Computed values

With r²SCAN, we obtain for As2Mn (space group Pa-3, cubic) a shear modulus of 48 GPa and a Young's modulus of 120 GPa.
Calculations on K4S2Se2Si (space group P21212, orthorhombic) with r²SCAN+rVV10 yield a hole self-trapping energy of 0.41 eV and a depth of the self-trapped hole's level of 1.29 eV.
With r²SCAN, we obtain for CuGeNd (space group P63/mmc, hexagonal) a density of 7.44 g/cm³, an energy above competing phases of 19 meV/atom and a states at Fermi level of 0.52 per eV per atom.
In the lab, F2Hg (Fm-3m) shows a volume of 14.17 Å³/atom (diffraction). With r²SCAN, we obtain for fluorite-type F2Hg a volume of 14.2 Å³ per atom.
Calculations on the (11-20) surface of Pt2In3 (space group P-3m1) with r²SCAN yield a surface energy of 0.91 J/m².
Calculations on NbSe2 (space group P-62c, hexagonal) with r²SCAN+rVV10 (remark: the magnetic order is undecided) yield a largest atomic moment of 0.54 μB, a magnetisation of 0.15 T, a size of the spin polarisation at Fermi level of 68 % and a lead of parallel spins over the best other order of 0.0 meV per magnetic atom.
With r²SCAN, we obtain for Hf2LaN10Ta2Y3 (space group Pm, monoclinic) a shear modulus of 109 GPa and a Young's modulus of 272 GPa.
Calculations on ZnOsO4 (space group Cmmm) with r²SCAN (remark: with most of the surface rearranged) yield a mean surface energy of the equilibrium shape of 0.79 J/m², a share of the equilibrium shape on its main form of face of 60 %, a flatness of the equilibrium shape of 1.21, an elongation of the equilibrium shape of 1.23, a sphericity of the equilibrium shape of 0.88 and a formation energy of a 5 nm particle of -1.179 eV per atom.
With r²SCAN, we obtain for Al2BaLa9N8 (space group P4mm, tetragonal) a bulk modulus of 68 GPa.
Calculations on AlAu3ReSi (space group P4/nmm, tetragonal) with r²SCAN yield an energy of formation of -0.28 eV per atom.
With r²SCAN, we obtain for Co4Si (space group P-1, triclinic) a shear modulus of 69 GPa and a Young's modulus of 186 GPa.
With r²SCANh, we obtain for Ge2MoN4 (space group P63/mmc, hexagonal) a net moment of 0.00 μB per atom.
Calculations on Ag2NiPt2 (space group I4/mmm, tetragonal) with r²SCAN yield a density of 14.61 g/cm³, an energy above competing phases of 13 meV/atom, a cohesive energy of 4.42 eV/atom and a states at Fermi level of 0.47 per eV per atom.
With HSE, we obtain for Ag5Au2In5O48S12 (space group P-1, triclinic) a calculated band gap of 2.43 eV.
Calculations on Cu4O12Si5 (space group P-421c, tetragonal) with r²SCAN yield a bulk modulus of 38 GPa.
Calculations on a B2C2Th(001) slab (space group P4/mbm, tetragonal) with r²SCAN yield a work function of 3.01 eV.
Experimentally, H4N2Zn (I41/acd) has a volume of 8.73 Å³/atom (diffraction). Calculations on H4N2Zn (space group I-42d, tetragonal) with HSE yield a volume of 10.3 Å³ per atom.
With r²SCAN, we obtain for a GeIn14Mg9S32(112) slab (space group Cmm2, orthorhombic) a surface energy of 0.58 J/m².
Calculations on BaCu4O8SrY (space group Amm2, orthorhombic) with r²SCAN yield a largest atomic moment of 0.47 μB, a magnetisation of 0.00 T, a size of the spin polarisation at Fermi level of 0.00 % and a lead of parallel spins over the best other order of -37 meV per magnetic atom.
With r²SCAN, we obtain for B2Hf2Ta (space group P4/mbm, tetragonal) (nonmagnetic calculation) a density of 13.40 g/cm³, a cohesive energy of 7.17 eV/atom and a states at Fermi level of 0.70 per eV per atom.
With GGA-PBEsol, we obtain for GaIr3Si2Zr3 (space group P-62m, hexagonal) an energy of formation of -1.05 eV per atom.
Calculations on a BaO6Ta2(110) slab (space group Pbam, orthorhombic) with r²SCAN yield a surface energy of 1.03 J/m².
With RPBE, we obtain for a C2Cs2Ni(10-10) slab (space group P-3m1, trigonal) (remark: relaxed again to a volume 14% larger than its try's) an adsorption energy of H by RPBE of 0.22 eV.
With r²SCAN, we obtain for Ag2CuPt3 (space group P-31m, trigonal) a calculated band gap of 0.00 eV.